Computed values

LaCu2Ga3 in P6/mmm, -0.8% biaxial strain in the (10-10) plane by DFT-r2SCAN (remark: without LO-TO splitting) => top zone-centre optical mode 243 cm⁻¹
tetragonal AlMgNi2 in P4/mmm by DFT-PBEsol => average volume per atom 12.5 Å3/atom
tetragonal MgO2Sr in P4/nmm by rigid-ion Morse (force field) (remark: without LO-TO splitting) => top zone-centre optical mode 675 cm⁻¹
tetragonal ordered Sn0.8Ge0.2Se in I4 by PET-OMAD-S (machine-learned potential) => formation enthalpy -0.40 eV per atom
orthorhombic GaY in Cmcm by DFT-HSE06 => DOS near EF (about ±0.2 eV) 0.584 states/eV per atom
TaNb3As2P2 in Cm, -1.2% biaxial strain in the (001) plane by DFT-r2SCAN => lowest zone-centre optic mode frequency (negative when imaginary) 137.5 cm⁻¹
BaSrZn4 in Imm2 by DFT-r2SCAN => formation enthalpy -0.21 eV per atom
Cu3Ti-type Cu3Sn, under biaxial strain of +1.6% in the (001) plane by SevenNet-l3i5 (machine-learned potential) => average volume per atom 14.5 Å3/atom; vs observed: unstrained Cu3Sn (Pmmn): volume 14.05 Å³/atom (diffraction)
tetragonal AlZr2 in I4/mcm by DFT-HSE06 (remark: without LO-TO splitting) => top zone-centre optical mode 363 cm⁻¹
trigonal Ag2Cu3Pt in P-3m1 by EAM (force field) => c44 33.80 GPa, Poisson's ratio (Voigt–Reuss–Hill average) 0.352, vL (polycrystal) 3.874 km/s, transverse acoustic velocity vT in polycrystalline form 1.852 km/s, ΘD (elastic) 256.0 K
tetragonal La2MgNZn in P4/mmm, 1.5 GPa by HISS => lowest zone-centre optic mode frequency (negative when imaginary) -104.7 cm⁻¹
hexagonal AgNa3Te in P63/m by DFT-r2SCAN => formation enthalpy -0.56 eV per atom
tetragonal Ag4Rh in I4/m, -2.4% axial strain in the [001] direction by DFT-HSE06 => DOS near EF (about ±0.2 eV) 0.283 states/eV per atom, strain energy Es 1.591 meV/atom, uniaxial stress (tension positive) -1.247 GPa
orthorhombic CdMgSe3Zn in Imm2 by r²SCAN+SOC => calculated electronic band gap 1.76 eV
Rh3P3I5Br in P31m by vdW-DF2 => isotropic shear modulus μ (Hill approximation) 12.59 GPa, E_VRH 33.08 GPa, c11 76.53 GPa, c12 24.17 GPa, c13 11.97 GPa, c33 37.30 GPa
rhombohedral ordered Sc0.4In0.4Al0.2N in R3m, 4 GPa by DD-r²SCANH => calculated smallest direct gap 3.750 eV
rhombohedral Ga4HgP4S in R3m by DFT-PBEsol => lowest zone-centre optic mode frequency (negative when imaginary) 29.00 cm⁻¹
rhombohedral As2PbTe4 in R-3m by rVV10 => formation enthalpy -0.09 eV per atom
tetragonal HfMn3P2 in I4mm by PBEsol+DMFT => largest screened d-shell local moment in the paramagnetic phase 3.074 μB, largest unscreened (instantaneous) d-shell local moment 3.338 μB
trigonal Hg2Se3Zn in P3m1 by Stillinger-Weber (force field) (remark: without LO-TO splitting) => top zone-centre optical mode 313 cm⁻¹
tetragonal Bi2KMg4Sb in P4/mmm, +0.8% axial strain in the [001] direction by PBEsol+D3(BJ) => lowest zone-centre optic mode frequency (negative when imaginary) 44.36 cm⁻¹
orthorhombic TeTi3 in Cmcm by DFT-PBEsol => ΘD (elastic) 325.8 K
tetragonal Ag2CdTe4Ti in I-42m by HSE03 => calculated electronic band gap 0.82 eV
trigonal Au2LaMgZn2 in P-3m1 by DFT-PBEsol => formation enthalpy -0.55 eV per atom
MnP-type tungsten phosphide, under biaxial strain of +1% in the (010) plane by DFT-PBEsol => calculated electronic band gap 0.00 eV; vs observed: unstrained WP (B31, Pnma): band gap 0 eV (a metal, no gap)
orthorhombic AgIn4Pd2Sr in Immm by PET-OMat-S (machine-learned potential) => isotropic shear modulus μ (Hill approximation) 21.82 GPa, E_VRH 58.39 GPa, Poisson's ratio (Voigt–Reuss–Hill average) 0.338, vL (polycrystal) 3.393 km/s, transverse acoustic velocity vT in polycrystalline form 1.677 km/s, ΘD (elastic) 196.5 K
rhombohedral Al2Li3MgZn6 in R3m by DFT-HSE06 => calculated electronic band gap 0.00 eV
orthorhombic AsGaInN in Pmn21, under biaxial strain of -3% in the (001) plane by MS1 => average volume per atom 18.4 Å3/atom
CaScZn4 in Pmmm, +2% biaxial strain in the (001) plane by DFT-PBEsol => lowest zone-centre optic mode frequency (negative when imaginary) 84.97 cm⁻¹
2H-tungsten diselenide, -1% axial strain in the [11-20] direction by HSEsol => calculated electronic band gap 1.44 eV; vs observed: unstrained WSe2 (2H, P63/mmc): band gap 1.2 eV
trigonal Ba2MgS3 in P-3m1 by DFT-PBEsol (remark: without LO-TO splitting) => top zone-centre optical mode 290 cm⁻¹
LaNiRuSi2 in I-4m2, on the lattice of LaNiRuGe2 by DFT-r2SCAN => lowest zone-centre optic mode frequency (negative when imaginary) 117.6 cm⁻¹, ρph(300 K) in the ab plane 35.90 uOhm cm, e-ph resistivity at room temperature (I ∥ c) 18.69 uOhm cm, electron-phonon mass enhancement parameter λ 0.361, electron mean free path (EMFP) at room temperature 5.696 nm